Calculated properties

Calculations on triclinic KSbSe₂ (space group #2) with r2SCAN0 yield a formation energy per atom of -0.84 eV per atom. With r2SCANh, we obtain for wurtz-stannite Cu₂CdSiS₄ a theoretical band gap E_g of 2.18 eV. Experiment gives it a band gap of 2.45 eV (wurtz-stannite, 300 K, indirect). Calculations on NbFeSb (space group F-43m) with PBEsol yield a lattice parameter along the a axis of 5.889 Å. Experimentally, NbFeSb (F-43m) has a = 5.95 Å (half-Heusler). Calculations on orthorhombic K₂PdSe₁₀ (space group #55) (on the r2SCAN+rVV10 structure) with GLLB-SC yield a theoretical minimum direct band gap of 1.57 eV. With PBE, we obtain for orthorhombic Cs₂Hg₃S₄ (space group #72) a formation energy per atom of -0.59 eV per atom. Calculations on rhombohedral Li₃Al₂ (space group #166) with BEEF-vdW yield a volume of 15.9 A^3/atom. With PBE+D3, we obtain for orthorhombic Sb₂Se₃ (space group #62) a static dielectric constant of 85.9. Experimentally, it has a static permittivity of 110 (approximate, at 10 GHz). With AM05, we obtain for hexagonal Ti₂AlN (space group #194) a volume of 12.8 A^3/atom. With LAK, we obtain for chalcopyrite CdGeAs₂ an effective isotropic shear modulus μ of 28.2 GPa, an isotropic Young's modulus of 72.2 GPa, a ν_iso of 0.280, a c11 of 81.5 GPa, a c12 of 42.8 GPa and a c13 of 42.8 GPa. In the lab, it shows a shear modulus of 28 GPa, a Young's modulus of 74 GPa, a Poisson's ratio of 0.315, a C11 of 98 GPa (single crystal), a C12 of 60.5 GPa (single crystal) and a C13 of 59.6 GPa (single crystal). With PBE, we obtain for cubic NaH (space group #225) a theoretical band gap E_g of 3.76 eV. With optB88-vdW, we obtain for triclinic CuWO₄ a theoretical minimum direct band gap of 0.65 eV. Calculations on zinc-blende CdS with optB86b-vdW yield a theoretical band gap E_g of 1.01 eV. In experiments on CdS (F-43m), the band gap is 2.4 eV (zincblende, 300 K, direct).